Crystal  Symmetry  Case  experiment  Functional  Remark  Result
hexagonal BN  P$\bar{6}$m2, no. 187  two-dimensional crystal, 4-layer  BN (hexagonal (layered), P63/mmc): smallest direct gap 6.42 eV (film, 300 K, photocurrent excitation spectroscopy)  PBE0@PBE  -  calculated smallest direct gap 6.568 eV
tetragonal GeSiW  I4mm, no. 107  (110) slab, 9.2 Å thick film  -  rev-vdW-DF2  -  surface energy per unit area 2.16 J/m^2
orthorhombic AlN$_3$Sc$_2$  Immm, no. 71  (001) slab, 18.5 Å thick film  -  DFT-PBEsol  -  EA 2.78 eV
α-PbF2  Pnma  (010) surface, 5.8 Å film  bulk PbF2 (CaF2 type, Fm-3m): band gap 5.0 eV (approximate)  PBE0@PBE  -  calculated smallest direct gap 6.462 eV
orthorhombic Co$_2$NiSi$_6$  Immm, no. 71  -  -  DFT (LDA)  -  electronic DOS in a window of about ±0.2 eV centered on the Fermi energy 0.250 states/eV per atom
GaAl3Sb4  R3m  -  -  DFT-PBE  -  a 4.405 Å; c lattice constant 43.12 Å; theoretical density 4.383 g cm⁻³; avg. NN distance r$_{NN}$ 2.696 Å; min. internuclear distance 2.692 Å
trigonal ordered In$_{0.25}$Ga$_{0.75}$Se$_{0.75}$S$_{0.25}$  P3m1, no. 156  -  -  r2SCAN+D3(BJ)  -  a 3.770 Å; c lattice constant 16.18 Å
W3MoS8  Pmm2  neutral S vacancy (site 4 of 4), 24-atom cell  Mo0.25W0.75S2 (alloy, P63/mmc): optical gap 1.9 eV (1 layer, reflectance contrast at room temperature)  DFT-r2SCAN  -  calculated max. energy gap near E$_F$ 0.297 eV; calculated gap between the highest occupied and lowest unoccupied levels 0.297 eV
orthorhombic Ga$_2$InP$_3$  Cmc2$_1$, no. 36  (110) slab, 3.9 Å thick film  -  DFT-r2SCAN  -  EA 3.43 eV
MgCd2ZnO4  P3m1  neutral Zn vacancy, 32-atom cell  -  DFT-PBEsol  doubtful: the moment doesn't fit the electron count, so bands are partly filled on this k-mesh  cell spin magnetic moment 1.556 μB; largest atomic spin magnetic moment 0.321 μB
InTe  P63/mmc  sheet, 1 layer  -  PBE+D3(BJ)  -  EA 3.84 eV
orthorhombic PdSTe  Pca2$_1$, no. 29  -  -  B3LYP  -  calculated VBM–CBM gap 0.00 eV
tetragonal ordered Zr$_{0.2}$Ti$_{0.8}$N  I4/m, no. 87  neutral N monovacancy (next to 5 Ti and 1 Zr), 30-atom simulation cell, with respect to the elemental phases  -  SevenNet-l3i5 (machine-learned potential)  -  formation energy E$_f$ 2.98 eV
In2Ga4P3Sb3  Pmm2  neutral In-on-Ga antisite (next to 4 P), 24-atom cell  -  DFT-r2SCAN  -  mean outward displacement of first-shell atoms from the defect site 0.122 Å; largest host-atom relaxation distance 0.133 Å
Br$_2$Pb  -  two-dimensional crystal  -  DFT-r2SCAN  -  IP 7.35 eV
rhombohedral ordered In$_{0.5}$Ga$_{0.5}$N  R$\bar{3}$m, no. 166  -  -  SevenNet-0 (machine-learned potential)  -  formation energy 0.11 eV per atom
rhombohedral AgCrSeTe  R3m, no. 160  (11$\bar{2}$0) slab, 5.6 Å thick film  -  DFT (LDA)  -  work function φ 5.05 eV
1T-HfS$_2$  -  two-dimensional crystal, 2-layer  bulk HfS2 (1T layered, P-3m1): band gap 2.0 eV  HSE06@PBE  -  calculated VBM–CBM gap 2.05 eV
Pd2Ni3  -  (100) film, about 7 Å thick ({211} on the underlying cubic axes)  -  DFT-PBEsol  -  total magnetic moment per atom 0.59 μB/atom
tetragonal ordered Sn$_{0.125}$Si$_{0.875}$  P$\bar{4}$m2, no. 115  Ga incorporated on the Si sublattice (site 3 of 4), 1 in every 28 substituted  -  DFT-PBE  -  a 3.958 Å; c lattice constant 11.34 Å; average nearest-neighbor distance at the 4-coordinate dopant site 2.420 Å; relative change in volume per atom 0.472 %
SnSi2Ge3  I-4m2  (100) surface, 4.0 Å film, hydrogen-capped  -  DFT-PBE  -  surface energy referenced to the bulk and molecular H$_2$ 0.151 J/m^2
Zr2PtSe2S4  -  sheet  -  DFT-PBE  -  calculated VBM–CBM gap 1.10 eV
orthorhombic FeMn$_2$Sn  Ama2, no. 40  -  -  SevenNet-l3i5 (machine-learned potential)  -  formation energy 0.06 eV per atom
zinc-blende InP  F$\bar{4}$3m, no. 216  (110) slab, 16.6 Å thick film  -  DFT-PBEsol  -  avg. NN distance r$_{NN}$ 2.529 Å; film thickness measured between the outermost atomic centers 15.02 Å; min. internuclear distance 2.509 Å
YMnAl  -  (100) film, about 10 Å thick (on the ordered crystal's own axes)  -  DFT-PBE  -  total magnetic moment per atom 0.90 μB/atom
monoclinic GeIn$_2$O$_7$Si  Cm, no. 8  -  -  DFT-r2SCAN  doubtful: it includes the strain energy of another functional's geometry  formation energy -2.19 eV per atom
NTa  -  slab cut parallel to the (11$\bar{2}$0) plane, about 7 Å thick, with molybdenum in place of the outermost tantalum  -  DFT-PBE  -  electronic DOS in a window of about ±0.2 eV centered on the Fermi energy 0.663 states/eV per atom; largest atomic spin magnetic moment 0.008 μB
rhombohedral AlO$_3$Ti  R$\bar{3}$, no. 148  Pb incorporated on the Ti sublattice, 1 in every 8 substituted  -  DFT-PBE  -  substitution energy E$_{sub}$ 5.38 eV
trigonal NbSe$_2$Te$_2$W  P3m1, no. 156  Ta incorporated on the Nb sublattice, 1 in every 4 substituted  -  PET-OMAD-S (machine-learned potential)  doubtful: it includes the strain energy of another functional's geometry  substitution energy E$_{sub}$ 0.23 eV
orthorhombic ordered W$_{0.6}$Mo$_{0.4}$  Fmmm, no. 69  -  -  DFT-r2SCAN  -  a 3.160 Å; unit-cell parameter b 4.485 Å; c lattice constant 22.31 Å; theoretical density 15.62 g cm⁻³; avg. NN distance r$_{NN}$ 2.731 Å; min. internuclear distance 2.727 Å
A15 AuTi$_3$  -  Zn incorporated on the Au sublattice, 1 in every 8 substituted  -  DFT-PBEsol  -  substitution energy E$_{sub}$ 1.06 eV
wurtzite SZn  -  (11$\bar{2}$0) slab, 5.7 Å thick film  SZn (phase not stated): ionisation energy 7.5 eV  DFT-PBE  -  IP 6.19 eV